Calculated properties

Formula, Symmetry, Case, observed, Theory, Mean atomic volume [Å^3/atom]
Ir2Ni2SiGe3, Pm, pressure: 16 GPa, -, GGA-PBE, 13.5
C15 ScIr2, Fd-3m, -0.8% biaxial strain in the (110) plane, unstrained ScIr2 (Fd-3m): volume 16.53 Å³/atom (diffraction), MACE-MPA-0 (machine-learned potential), 16.6